Computed values

insizwaite (PtBi₂) / PET-MAD-S 1.6 (machine-learned potential) / mean atomic volume 25.8 Å³/atom; vs experiment: volume 25.09 Å³/atom (diffraction)
BiTiO₃ in P4mm / DFT-PBEsol / mean atomic volume 12.5 Å³/atom
InGaAl2Sb4 in Cm / PET-MAD-S 1.6 (machine-learned potential) / mean atomic volume 30.7 Å³/atom
CuSnO₂ in P4mm / DFT (LDA) / mean atomic volume 14.5 Å³/atom
A15 Nb3Ga in Pm-3n, +1.5% uniaxial strain along [001] / PET-OMAD-S (machine-learned potential) / mean atomic volume 16.9 Å³/atom; vs experiment: unstrained Nb3Ga (Pm-3n): volume 17.21 Å³/atom (diffraction)
Ga₆AlP₂As₅ in R3m, -2% uniaxial strain along [0001] / DFT-r2SCAN / mean atomic volume 21.8 Å³/atom
ZnB2CSi in Pmn21, at 4.5 GPa / DFT-PBEsol / mean atomic volume 11.4 Å³/atom
HfTi₂Ni₃Sn₃ in Imm2, -0.8% uniaxial strain along [001] / SevenNet-0+D3(BJ) (machine-learned potential) / mean atomic volume 17.5 Å³/atom
MgInAlO4 in R3m / DFT-r2SCAN / mean atomic volume 11.1 Å³/atom
ordered W₀.₂₅Mo₀.₇₅ in R3̄m / PET-OMAD-S (machine-learned potential) / mean atomic volume 15.4 Å³/atom
GaSc₂N₃ in P3̄m1 / PET-OMAD-S (machine-learned potential) / mean atomic volume 10.6 Å³/atom
ThPtSn in F-43m / AM05 / mean atomic volume 25.4 Å³/atom